Computed values

1. Pt2TiS3Se3 [Cm]: rVV10 lowest ω_opt(Γ) (< 0 if imaginary) 24.78 1/cm
2. LaAu2ZnGa2 [P-3m1]: OFR2 N(E) within ~0.2 eV of E_F 0.456 states/eV per atom
3. PtRuO4 [Cmmm], at 4 GPa: SevenNet-0 (machine-learned potential) (remark: without LO-TO splitting) highest-frequency Γ mode without LO–TO splitting 674 1/cm
4. Y4Se3SCl4 [Fmm2]: DD-PBE0 theoretical bandgap 3.97 eV
5. Al6WMoTi4 [C2/m]: PET-OMAD-S (machine-learned potential) Voigt–Reuss–Hill shear modulus 70.15 GPa, VRH Young's modulus 178.6 GPa, maximum zone-centre phonon frequency ω_max of the modelled cell 351.3 1/cm, mixing energy relative to Ti2MoAl3 and Ti2WAl3 in the Cmmm structure 0.208 meV atom⁻¹, Hill-averaged Poisson ratio 0.273, longitudinal sound speed in the polycrystalline material 6.277 km/s
6. PbSi4C [Imm2], under uniaxial strain of -1.2% in the [010] direction: r²SCAN+SOC volume 19.1 Å³/atom
7. Li6YLuSb4 [C2/m]: GGA-PBEsol lowest ω_opt(Γ) (< 0 if imaginary) 57.35 1/cm
8. BiSc2NaO6 [R3]: optPBE-vdW Voigt–Reuss–Hill shear modulus 55.25 GPa, VRH Young's modulus 142.8 GPa, second-order elastic constant C11 204.5 GPa, second-order elastic constant C12 94.58 GPa, second-order elastic constant C13 67.55 GPa
9. CuLiNaPS4 [I-4], -0.8% biaxial strain parallel to (001): r²SCAN+D3(BJ) lowest ω_opt(Γ) (< 0 if imaginary) 71.66 1/cm, mean electronic dielectric constant ε_∞ 5.134, directionally averaged long-wavelength refractive index 2.266, n_e − n_o 0.010
10. Co5Zr [F-43m]: r²SCAN N(E) within ~0.4 eV of E_F 1.030 states/eV per atom, DOS spin polarization near E_F -61.52 %, largest local magnetic moment (spin contribution) 1.886 Bohr magnetons
11. Co3Au4 [I4/mmm]: GGA-PBEsol shear sound speed (polycrystalline) 1.700 km/s, elastic Debye temperature θ_D 235.4 K
12. Sc2CF2 [P-3m1]: HSE electron effective mass 0.65 m_0
13. Cu6AlIr [P4/mmm]: GGA-PBEsol N(E) within ~0.2 eV of E_F 0.268 states/eV per atom
14. NbAg3S2Te2 [C2]: PET-OMat-S (machine-learned potential) Voigt–Reuss–Hill shear modulus 9.51 GPa, VRH Young's modulus 26.54 GPa, Hill-averaged Poisson ratio 0.396, longitudinal sound speed in the polycrystalline material 3.179 km/s, shear sound speed (polycrystalline) 1.320 km/s, elastic Debye temperature θ_D 146.4 K
15. RbKH2F4 [I422]: DFT-LDA (remark: without LO-TO splitting) highest-frequency Γ mode without LO–TO splitting 1699 1/cm
16. IrRuGe2 [P4/mmm]: r²SCAN mass per unit volume 12.94 g cm⁻³, mean nearest-neighbor separation 2.629 angstrom, lattice parameter a 3.074 angstrom, cell length c 5.957 angstrom, mean bond length between the Ir site and its 8 nearest neighbours 2.647 angstrom
17. Ba2ZnTe2F2 [P-4m2], +3.38% shear strain between [001] and [100]: r²SCAN (remark: without LO-TO splitting) highest-frequency Γ mode without LO–TO splitting 260 1/cm
18. NiPd2Co [P4/mmm]: r²SCAN+SOC net spin moment 0.91 Bohr magnetons per atom
19. NiYB2 [Amm2], at 6 GPa: rev-vdW-DF2 N(E) within ~0.2 eV of E_F 0.672 states/eV per atom, Fermi velocity averaged over the Fermi surface 2.616 10⁵ m/s
20. PdSnSe3 [C2/m]: revTPSS (remark: doubtful: it includes the strain energy of another functional's geometry) E_f -0.30 eV/atom
21. GaPO4 [I-4], +1% uniaxial strain along [110]: HSE theoretical E_g (direct) 7.019 eV, E_strain 0.012 meV atom⁻¹, longitudinal stress in uniaxial tension (+) or compression (−) 0.351 GPa [expt.: unstrained GaPO4 (P3121): band gap 7.1 eV]
22. TiHf2Se3Te3 [P3m1], under uniaxial strain of +1.5% in the [11-20] direction: r²SCAN+D3(BJ) mean ε_trans -0.293 %
23. Cd2Zn4S3Se3 [P3m1], +1% biaxial strain in the (10-10) plane, other dimensions held: mTASK theoretical bandgap 2.33 eV
24. La2LiC3O9F [P-6m2]: r²SCAN volume 11.8 Å³/atom